Simulation summary

| Formula | Space group | experiment | Functional | Result |
|---|---|---|---|---|
| GaHfN | #139 | - | r²SCAN | calculated band gap 0.00 eV |
| Cr5B3 | I4/mcm | volume = 9.18 Å³/atom (diffraction) | r²SCAN | volume 9.0 Å^3/atom |
| W3CrFe6Ge2 | #156 | - | r²SCAN | max. atomic moment 2.65 Bohr magnetons; net magnetization 1.21 T; Fermi-level spin polarization magnitude 53 %; energy advantage of parallel spin alignment over the best alternative arrangement 13 meV per magnetic atom |
| Mn4BeAlB4 | #119 | - | r²SCAN | max. atomic moment 1.98 Bohr magnetons; net magnetization 0.00 T; Fermi-level spin polarization magnitude 0.00 %; energy advantage of parallel spin alignment over the best alternative arrangement -70 meV per magnetic atom |